Compound & Space group & Theory & Result & lab value \\
\hline
Cu$_2$PdGe (copper palladium germanide) & Fmmm, No. 69 & r2SCAN meta-GGA & CIE L* 81; CIELAB a* (+ red, − green) 2; CIE b* 11; chroma in the CIE L*a*b* colour space 11 & - \\
CuInSeS & Cc & r2SCAN meta-GGA & elastic constant C$_{44}$ 36.8 GPa; elastic constant C$_{55}$ 36.9 GPa; elastic constant C$_{66}$ 15.1 GPa; elastic constant C$_{15}$ 0.2 GPa; elastic constant C$_{25}$ -1.4 GPa; elastic constant C$_{35}$ -1.4 GPa & - \\
Tl$_3$AmS$_3$ (thallium americium sulfide) & P2$_1$/m, No. 11 & r2SCAN+rVV10 & worst-axis ρ$_{0λ}$ 458 ×10⁻¹⁶ Ω m²; current spin polarization 100 % & - \\
BaPb$_2$S$_3$ (barium lead sulfide) & Immm, No. 71 & HSE06 hybrid DFT & calculated min. direct gap 2.24 eV; calculated band gap with SOC 1.48 eV; calculated min. direct gap (incl. SOC) 1.48 eV & - \\
V$_2$FeRh$_5$ intermetallic & Pbam, No. 55 & r2SCAN meta-GGA & Fe–Rh nearest-neighbor distance 2.59 Å; V–Rh nearest-neighbor distance 2.62 Å & - \\
YCuMnTe$_3$ (yttrium copper manganese telluride) & Cmcm, No. 63 & r2SCAN+rVV10 & electron effective mass along a 0.21 m_0; electron effective mass along c 3.3 m_0; m$_e$* along b 5.1 m_0 & - \\
Ge$_5$Te$_4$Se & C2/m, No. 12 & r2SCAN+rVV10 & G 47.5 GPa; Young's modulus E 112 GPa; ν 0.17; calculated density 6.27 g/cm3; hydrostatic bulk modulus 57.0 GPa; universal anisotropy factor A$_U$ 1.3 & Ge5Te4Se (alloy, R3m): bulk modulus 45 GPa (synchrotron powder XRD in a diamond anvil cell) \\
YbNb(BO3)2 & R-3 & r2SCAN meta-GGA & CIE L* 39; CIELAB a* (+ red, − green) 1; CIE b* -2; chroma in the CIE L*a*b* colour space 2 & - \\
mullite-type Bi$_2$Ga$_2$Al$_2$O$_9$ & - & r2SCAN meta-GGA & enthalpy of formation -2.25 eV/atom & - \\
Ca$_9$B$_2$C$_4$Cl$_8$ & Cmcm, No. 63 & r2SCAN shifted to the HSE06 gap & refractive index in the long-wavelength limit 2.09; electronic part of the relative permittivity (ε$_{el}$) 4.35; refractive index n (λ = 589 nm) 2.26; Δn (long-wavelength limit) 0.271; birefringence at a wavelength of 589 nm 0.525; photon energy at which the direct absorption coefficient reaches 1 μm⁻¹ 2.40 eV & - \\
RhAgZn$_2$ intermetallic & P4/mmm, No. 123 & r2SCAN meta-GGA & Ag–Zn nearest-neighbor distance 2.67 Å; Rh–Zn nearest-neighbor distance 2.67 Å & - \\
Sc$_4$RhAu$_2$Zn intermetallic & R-3m, No. 166 & r2SCAN meta-GGA & λ at the reflectance dip 500 nm; reflectance at the dip minimum 33 % & - \\
Ca2NiRuSi2 & P-4m2 & r2SCAN meta-GGA & abs(C$_Q$) for Ni 5.51 MHz; highest Ni NQR frequency 2.75 MHz; electric field gradient (EFG) V$_{zz}$ at ruthenium nuclei -1.14 ×10²¹ V/m²; η$_Q$(Ru) 0.00; abs(C$_Q$) for Ru 12.7 MHz; highest Ru NQR frequency 3.82 MHz & - \\
BiHgF5 & C2/c & r2SCAN + SOC & spin splitting of the valence band 0.00 meV; coefficient α of the SOC-induced valence-band spin splitting 0.00 eV Å; energy separation of the spin-split conduction bands 0.00 meV; conduction-band spin-splitting coefficient α 0.00 eV Å & - \\
K$_3$CeSc$_2$S$_6$ (potassium cerium scandium sulfide) & C2/m, No. 12 & r2SCAN meta-GGA & mean atomic volume 24.8 Å³/atom & - \\
Zr6InSb2 & P-62m & r2SCAN meta-GGA & Zr–In nearest-neighbor distance 2.81 Å; Zr–Sb nearest-neighbor distance 2.92 Å & - \\
MgHgSeS & R3m, No. 160 & r2SCAN+rVV10 & G 15.3 GPa; Young's modulus E 42.1 GPa; ν 0.37; calculated density 5.44 g/cm3; hydrostatic bulk modulus 55.0 GPa; universal anisotropy factor A$_U$ 1.4 & - \\
Hf$_3$RhZn$_2$ intermetallic & P4/mmm, No. 123 & r2SCAN meta-GGA & optical dielectric constant (real part, 633 nm) -4.7; imaginary permittivity ε″ at 633 nm 26 & - \\
ScZr2Ir4Zn & R-3m & r2SCAN meta-GGA & unscreened Drude plasma frequency ħω_p 4.06 eV; energy of the lowest-lying plasmon 13.90 eV; solar-weighted absorptance of an optically thick sample 46 %; T$_{vis}$ of a 10 nm film 31 %; bandwidth of hyperbolic dispersion 0.00 eV; mean ε2 over 800–2500 nm (interband only, no Drude term) 34 & - \\
CsYMnCl$_6$ (cesium yttrium manganese chloride) & P312, No. 149 & r2SCAN+U+rVV10 shifted to the HSE06 gap & refractive index in the long-wavelength limit 1.64; electronic part of the relative permittivity (ε$_{el}$) 2.70; refractive index n (λ = 589 nm) 1.66; Δn (long-wavelength limit) 0.006; birefringence at a wavelength of 589 nm 0.007; constringence 42 & - \\
Cu3SiS4 & Pmn21 & r2SCAN meta-GGA & spectral reflectance R(λ) at 450 nm 19 %; spectral reflectance R(λ) at 550 nm 16 %; spectral reflectance R(λ) at 633 nm 14 %; spectral reflectance R(λ) at 650 nm 13 % & - \\
Ba$_3$YRh$_2$O$_9$ (barium yttrium rhodium oxide) & P-3m1, No. 164 & r2SCAN meta-GGA & Rh atomic magnetic moment μ(Rh) 0.72 Bohr magnetons & - \\
Ba$_8$PtAg$_2$In intermetallic & P2/m, No. 10 & r2SCAN meta-GGA & enthalpy of formation -0.31 eV/atom & - \\
MnTi3O8 & P63mc & r2SCAN+U & average QTAIM charge of Mn 2.03 e; average QTAIM charge of Ti 2.36 e; average QTAIM charge of O -1.14 e & - \\